{"formula": "MgPt", "sg": "Pm-3m, no. 221", "xc": "DFT-r2SCAN", "crystallographic density Dx [g/cc]": 11.84, "mean nearest-neighbour (NN) spacing [Å]": 2.714, "a-axis length [Å]": 3.134, "closest interatomic contact involving platinum [Å]": 2.714}
{"formula": "Sr2SnNbO6", "sg": "P4/mmm, no. 123", "xc": "DFT-PBE", "crystallographic density Dx [g/cc]": 5.771, "mean nearest-neighbour (NN) spacing [Å]": 2.207, "a-axis length [Å]": 4.106, "c-axis lattice parameter [Å]": 8.242, "⟨d⟩ from the Nb site to its 6 NNs [Å]": 2.035}
{"formula": "Mn2FePtPd4", "sg": "Pmm2", "xc": "DFT-PBEsol", "remark": "not the ground state", "crystallographic density Dx [g/cc]": 11.54, "mean nearest-neighbour (NN) spacing [Å]": 2.659, "a-axis length [Å]": 3.902, "unit cell dimension b [Å]": 3.910, "c-axis lattice parameter [Å]": 7.416, "⟨d⟩ from the Pd site to its 12 NNs [Å]": 2.726}
{"formula": "CuAu-ordered InGaP2", "sg": "P-4m2", "xc": "DFT-r2SCAN", "crystallographic density Dx [g/cc]": 4.468, "mean nearest-neighbour (NN) spacing [Å]": 2.426, "a-axis length [Å]": 4.003, "c-axis lattice parameter [Å]": 5.716, "⟨d⟩ from the P site to its 4 NNs [Å]": 2.461}
{"formula": "Pb2NbSnO6", "sg": "Pmm2, no. 25", "xc": "DFT-PBE", "crystallographic density Dx [g/cc]": 7.285, "mean nearest-neighbour (NN) spacing [Å]": 2.057, "a-axis length [Å]": 3.959, "unit cell dimension b [Å]": 8.073, "c-axis lattice parameter [Å]": 5.150, "⟨d⟩ from the Nb site to its 5 NNs [Å]": 1.963}
{"formula": "WN", "sg": "Fm-3m, no. 225", "xc": "DFT-PBE", "crystallographic density Dx [g/cc]": 15.88, "mean nearest-neighbour (NN) spacing [Å]": 2.179, "a-axis length [Å]": 4.358, "closest interatomic contact involving tungsten [Å]": 2.179, "experimental value": "a = 4.12 Å (cubic, powder X-ray diffraction); WN (phase not stated): density = 15940 kg/m³"}
{"formula": "AlOF", "sg": "Pmmn, no. 59", "xc": "PBE+D3(BJ)", "crystallographic density Dx [g/cc]": 3.384, "mean nearest-neighbour (NN) spacing [Å]": 1.852, "a-axis length [Å]": 2.863, "unit cell dimension b [Å]": 3.661, "c-axis lattice parameter [Å]": 5.804, "⟨d⟩ from the F site to its 2 NNs [Å]": 1.847}
{"formula": "MgZnZr4O10", "sg": "Amm2, no. 38", "xc": "DFT-PBE", "crystallographic density Dx [g/cc]": 4.614, "mean nearest-neighbour (NN) spacing [Å]": 2.034, "a-axis length [Å]": 10.61, "unit cell dimension b [Å]": 3.995, "c-axis lattice parameter [Å]": 10.44, "⟨d⟩ from the Zr site to its 6 NNs [Å]": 2.118}
{"formula": "CsO3Cl", "sg": "R3m, no. 160", "xc": "DFT-r2SCAN", "crystallographic density Dx [g/cc]": 3.661, "mean nearest-neighbour (NN) spacing [Å]": 1.841, "a-axis length [Å]": 6.432, "c-axis lattice parameter [Å]": 8.217, "⟨d⟩ from the Cs site to its 9 NNs [Å]": 3.269, "experimental value": "density = 3.57 g/cm³, a = 6.424, c = 8.254 Å"}
{"formula": "α-MoSi2", "xc": "DFT-PBE", "crystallographic density Dx [g/cc]": 6.185, "mean nearest-neighbour (NN) spacing [Å]": 2.607, "a-axis length [Å]": 3.219, "c-axis lattice parameter [Å]": 7.880, "⟨d⟩ from the Mo site to its 10 NNs [Å]": 2.625, "experimental value": "density = 6.24 g/cm³ (tetragonal, X-ray density), a = 3.202 Å (C11b)"}
{"formula": "Pb5HgS3Te3", "sg": "P3m1, no. 156", "xc": "DFT-r2SCAN", "crystallographic density Dx [g/cc]": 6.217, "mean nearest-neighbour (NN) spacing [Å]": 2.858, "a-axis length [Å]": 4.308, "c-axis lattice parameter [Å]": 28.52, "⟨d⟩ from the Pb site to its 4 NNs [Å]": 3.068}
{"formula": "Na2Mn2PAs", "sg": "P4mm, no. 99", "case": "spins alternating (100) planes", "xc": "DFT-PBEsol", "crystallographic density Dx [g/cc]": 4.008, "mean nearest-neighbour (NN) spacing [Å]": 2.593}
{"formula": "CeZrNi4", "sg": "F-43m, no. 216", "case": "-3% biaxial strain in the (001) plane", "xc": "DFT-PBEsol", "crystallographic density Dx [g/cc]": 9.380, "mean nearest-neighbour (NN) spacing [Å]": 2.530, "smallest first-neighbour distance of zirconium [Å]": 2.821, "longest Zr bond length in the first coordination shell [Å]": 2.995, "out-of-plane strain normal to (001) [%]": 3.446}
{"formula": "Pb2BiTaO6", "sg": "Pmm2", "xc": "r²SCAN+rVV10", "crystallographic density Dx [g/cc]": 9.077, "mean nearest-neighbour (NN) spacing [Å]": 2.078, "a-axis length [Å]": 3.913, "unit cell dimension b [Å]": 7.922, "c-axis lattice parameter [Å]": 5.313, "⟨d⟩ from the Pb site to its 6 NNs [Å]": 2.609}
{"formula": "beta′-TaRu", "case": "started as Cmmm", "xc": "DFT-r2SCAN", "crystallographic density Dx [g/cc]": 14.83, "mean nearest-neighbour (NN) spacing [Å]": 2.745, "a-axis length [Å]": 3.041, "c-axis lattice parameter [Å]": 3.413, "closest interatomic contact involving ruthenium [Å]": 2.745, "experimental value": "density = 14.83 g/cm³ (L1_0), a = 3.155, c = 3.206 Å (diffraction)"}
{"formula": "CdZnGeO4", "sg": "Imma, no. 74", "xc": "DFT-PBEsol", "crystallographic density Dx [g/cc]": 6.382, "mean nearest-neighbour (NN) spacing [Å]": 1.970, "a-axis length [Å]": 6.032, "unit cell dimension b [Å]": 6.092, "c-axis lattice parameter [Å]": 8.905, "⟨d⟩ from the Ge site to its 6 NNs [Å]": 1.966}